Q: What does AM05 give for PrAs (space group Fm-3m)?
A: The formation energy is -1.49 eV per atom.
Measurements on PrAs (Fm-3m) find a formation enthalpy of -73.4 kcal/mol, or -1.59 eV/atom (NaCl structure).

Q: What does HSEsol give for SrCd2Sb2 (space group P-3m1)?
A: The lattice constant a is 4.695 Å and the lattice constant c is 7.761 Å.
As measured, it has a = 4.709, c = 7.822 Å (diffraction).